DFT results

GGA-PBEsol predicts that rhombohedral LiIrSi2O6 [#146] has an E_form of -1.94 eV atom⁻¹.
MACE-MPA-0 (machine-learned potential) predicts that TiVS2 [P-3m1] has a cell volume per atom of 14.2 Å3/atom.
GGA-PBEsol predicts that TaMoSi2C4 [P3m1] (P3m1 order with 30% unlike pairs) has a density of electronic states g(E) within roughly 0.4 eV on either side of the Fermi level of 0.425 states/eV per atom and an energy per atom referenced to the P3m1-ordered phase with 20% unlike pairs of 63.05 meV atom⁻¹.
r2SCAN+D3(BJ) gives monoclinic C2H12F6N6Ti [#12] (+1.2% biaxial strain in the (001) plane) (remark: doubtful) a hole effective mass (harmonic mean over directions) of 2.288 m_0.
HSE gives Hf2RuPdP2 [P-4m2] a calculated Eg (direct) of 1.463 eV and a hole effective mass (harmonic mean over directions) of 0.566 m_0.
PET-OMat-S (machine-learned potential) gives orthorhombic PbCu2SiTe4 [#23] an E_form of -0.07 eV atom⁻¹.
rev-vdW-DF2 predicts that monoclinic PtNb2Se6 [#12] (at 1 GPa) has a calculated bandgap energy of 0.00 eV.
r²SCAN predicts that tetragonal FeAgO4 [#82] (+0.8% biaxial strain in the (100) plane) has a cell volume per atom of 14.2 Å3/atom.
r²SCAN gives tetragonal Mg5NiIn [#123] (-1.5% biaxial strain in the (001) plane) a density of electronic states g(E) within roughly 0.2 eV on either side of the Fermi level of 0.373 states/eV per atom and a half-trace of the in-plane stress tensor (compression negative) of -0.696 GPa.
r²SCAN predicts that monoclinic Ba2FeCu3Ga10 [#8] (at 10 GPa) has a density of electronic states g(E) within roughly 0.4 eV on either side of the Fermi level of 0.331 states/eV per atom.
SevenNet-l3i5 (machine-learned potential) gives rhombohedral MgY2SiSe6 [#148] a compression modulus of 51 GPa.
GGA-PBEsol predicts that rhombohedral SnC12Si [#160] has a cell volume per atom of 7.5 Å3/atom.
optB88-vdW predicts that β-SnS [Cmcm] (-1% biaxial strain in the (010) plane) has a strain energy per atom of 1.906 meV atom⁻¹ and a half-trace of the in-plane stress tensor (compression negative) of -1.212 GPa.
r²SCAN gives monoclinic GdTaS4 [#15] an electron effective mass of 0.48 m_0.
PET-MAD-S 1.6+D3(BJ) (machine-learned potential) predicts that CO2 [Pbcn] (-1.5% biaxial strain in the (100) plane) (remark: without LO-TO splitting) has a highest optical phonon frequency at Γ of 2323 cm-1. When CO2 (alpha-CO2 (cubic), Pa-3) is measured, the highest zone-centre phonon is 2344 cm⁻¹ (film, 65 K, infrared transmission spectroscopy).
vdW-DF predicts that rhombohedral Mo2ZnC [#166] (on the lattice of Cr2ZnC) has a density of electronic states g(E) within roughly 0.2 eV on either side of the Fermi level of 0.626 states/eV per atom and an average vF of 4.179 10⁵ m/s.
r²SCAN gives tetragonal Cs3NbO4 [#121] an elastic stiffness coefficient c13 of 25.25 GPa, an elastic stiffness coefficient c33 of 36.08 GPa, an elastic stiffness coefficient c44 of 5.54 GPa, a Voigt-Reuss-Hill Poisson ratio ν_VRH of 0.404, a polycrystalline longitudinal sound velocity of 2.954 km s⁻¹ and a speed of sound (shear waves, polycrystal) of 1.185 km s⁻¹.
r2SCAN+SOC gives Ti2Rh [I4/mmm] (at 5 GPa) a cell volume per atom of 14.8 Å3/atom.
SCAN+rVV10 gives tetragonal P2O2Te [#139] a cell volume per atom of 13.9 Å3/atom.
SOGGA predicts that Na3PuO4 [Fmmm] (+3.6% biaxial strain in the (001) plane) has a highest spin magnetic moment among all atomic sites of 3.311 Bohr magnetons.
MACE-MPA-0 (machine-learned potential) predicts that tetragonal La2CuIrAs2O2 [#115] has a compression modulus of 90 GPa.
GGA-PBEsol gives monoclinic V3Te4 [#12] a net magnetic moment μ of 0.29 μB per atom.
GGA-PBEsol gives tetragonal CdHfF6 [#123] (-2.25% biaxial strain in the (001) plane, other dimensions held) a 193 nm refractive index of 1.602 and a k (193 nm) of 0.216.
DFT-LDA gives monoclinic C28H22O2S4 [#14] (at 1 GPa) a calculated bandgap energy of 1.01 eV.
HISS+SOC predicts that La4IrRh3Au2 [Cm] (+2.25% uniaxial strain along [100]) has a calculated bandgap energy of 0.00 eV.
r²SCAN gives rhombohedral TiNb3CN3 [#160] (-4.5% biaxial strain in the (10-10) plane) an a-axis length of 3.165 Å, a c-axis length of 29.09 Å, a ρ_calc of 7.854 g/cm³, a ⟨dNN⟩ of 2.113 Å, a d_min(Ti–first shell) of 2.048 Å and a longest center-to-vertex distance in the Ti coordination polyhedron of 2.243 Å.
MACE-MPA-0 (machine-learned potential) gives rhombohedral CsAlCl2Br2 [#160] (remark: without LO-TO splitting) a highest optical phonon frequency at Γ of 484 cm-1.
GGA-PBEsol gives monoclinic Mn4P3 [#12] (at 12 GPa) (remark: doubtful: the cells may be in different spin or electronic states, so their differences needn't come from the stated change) a net magnetic moment μ of 0.39 μB per atom.
GGA-PBEsol gives hexagonal Nb2Mn3Pd [#194] a cell volume per atom of 13.4 Å3/atom.
DFT-LDA predicts that orthorhombic Hf4TiMo [#38] has a calculated bandgap energy of 0.00 eV.
PBEsol+DMFT predicts that tetragonal Ba2CuFeO3S [#129] (-2.4% biaxial strain in the (100) plane) has a maximum long-time d-shell magnetic moment in the paramagnetic phase of 4.668 Bohr magnetons and a maximum short-time (τ = 0) d-shell moment of 4.699 Bohr magnetons.
PET-OMat-S (machine-learned potential) predicts that tetragonal SmAu2Ge2 [#139] (remark: without LO-TO splitting) has a highest optical phonon frequency at Γ of 258 cm-1.